First-principles data

compound  symmetry  case  measured  functional  remark  result
GeS₂SeSnTe  P1  -  -  r2SCAN+D3(BJ)  -  formation enthalpy -0.24 eV/atom
SnTi₂Zn  P4/mmm  -  -  DFT-r2SCAN  -  lattice parameter a 4.052 Å; lattice parameter c 4.153 Å
Al₂As₃Ga₃Sb₂  Cm  (010) slab, thickness t = 4.1 Å  -  DFT-HSE06  -  electron affinity 3.45 eV
La₆O₁₂Zr  R3̄  neutral La self-interstitial (Laᵢ), pure-element reservoirs, 38-atom supercell  -  DFT-PBEsol  -  defect formation enthalpy ΔHf -7.44 eV
In₃IrLa₃Sn₂  P31m  neutral La vacancy (VLa), pure-element reservoirs, 27-atom supercell  -  DFT-r2SCAN  -  defect formation enthalpy ΔHf 3.18 eV
Pt₃S₄Se₄Ta  P3m1  substitutional Br impurity at the S site (BrS) (site 4 of 4), 1-in-12 replacement  -  DFT-r2SCAN  doubtful: it includes the strain energy of another functional's geometry  substitution energy -0.06 eV
Br₂Cs₄O  I4/mmm  -  -  vdW-DF3-opt1  doubtful  directionally averaged hole effective mass (harmonic mean) 1.041 m0
CaGe₃Rh₆Sb  P6̄m2  neutral Rh vacancy (VRh) (11-fold site), pure-element reservoirs, 33-atom supercell  -  r2SCAN+D3(BJ)-ATM+SOC  doubtful: it includes the strain energy of another functional's geometry  defect formation enthalpy ΔHf 1.71 eV
AsSc  -  thin film exposing the (001) face, thickness ≈ 14 Å, Ti substituted for the outermost Sc  -  DFT-PBEsol  -  vacuum work function 4.14 eV
BaPt₂Sb₂  C2/m  (110) slab, thickness t = 9.5 Å  bulk BaPt2Sb2 (monoclinic variant of CaBe2Ge2 type, C2/m): band gap 0 eV (a metal, no gap)  r2SCAN+rVV10+SOC  -  computed energy gap 0.00 eV
CaGa₄Ir  Pmma  (001) slab, thickness t = 20.7 Å  -  PET-MAD-S 1.6 (machine-learned potential)  -  specific surface energy 0.97 J/m^2
Ba₂Sr₇  P3̄m1  (101̄1) slab, thickness t = 10.5 Å  -  HISS  -  vacuum work function 2.48 eV
Al₃Ca₃O₁₄Si₂Ta  P321  neutral Ca vacancy (VCa), periodic cell with 46 atoms  -  PBEsol+SOC  -  total spin magnetic moment of the cell 1.996 μ_B; highest spin moment of any atom 0.367 μ_B; largest absolute orbital contribution to an atom's magnetic moment 0.004 μ_B
Ag₂BaGeS₄  I222  (100) slab, thickness t = 10.0 Å  -  DFT-PBEsol  doubtful: a label or description may not fit the structure that was computed  electron affinity 4.02 eV
Co₃Sc₂Si  P6₃/mmc  neutral Co-on-Sc antisite (CoSc), periodic cell with 36 atoms  -  DFT-r2SCAN  -  density of states N(E) averaged over approximately EF ± 0.4 eV 0.719 states/eV per atom; degree of spin polarisation around EF -33.76 %; total spin magnetic moment of the cell 16.57 μ_B; highest spin moment of any atom 1.777 μ_B
Cu₂GeS₂Se  Imm2  -  -  DFT-PBEsol  -  computed energy gap 0.00 eV
AgAuBaS₂  C2/m  neutral Ba self-interstitial (Baᵢ), periodic cell with 30 atoms  -  r2SCAN+rVV10  -  computed maximum gap around the Fermi energy 1.097 eV; computed electronic gap between occupied and empty levels 1.097 eV
CGe₃Si₂  P3m1  (112̄0) slab, thickness t = 9.3 Å  -  DFT-HSE06  -  E_vac − E_VBM 4.63 eV
GeO₄Si  P4̄2₁m  neutral Ge vacancy (VGe), periodic cell with 24 atoms  -  DFT-r2SCAN  -  average outward displacement of the defect's nearest neighbors 0.093 Å; maximum change in position of a host atom 0.116 Å
AuMg₈Rh₂  P1̄  neutral N interstitial (Nᵢ), periodic cell with 33 atoms  -  DFT-PBEsol  -  density of states N(E) averaged over approximately EF ± 0.4 eV 0.335 states/eV per atom
As₂In₅PSb₂  Imm2  -  -  HISS+SOC  -  computed energy gap 0.42 eV
BiLiO₆Zr₂  R3  substitutional F impurity at the O site (FO) (site 2 of 2), doped with 8.33% fluorine  -  DFT-PBEsol  doubtful  total spin magnetic moment of the cell 0.490 μ_B; highest spin moment of any atom 0.093 μ_B
Ga₈RhSc₂  Cmmm  substitutional Y impurity at the Sc site (YSc), 1-in-6 replacement  -  DFT (LDA)  -  density of states N(E) averaged over approximately EF ± 0.4 eV 0.335 states/eV per atom
Al₄N₅Sc  I4̄m2  substitutional Er impurity at the Sc site (ErSc), 1-in-5 replacement  Sc0.20Al0.80N (wurtzite, P63mc): band gap 5.4 eV (film, optical absorption)  DFT-HSE06  doubtful  computed maximum gap around the Fermi energy 3.749 eV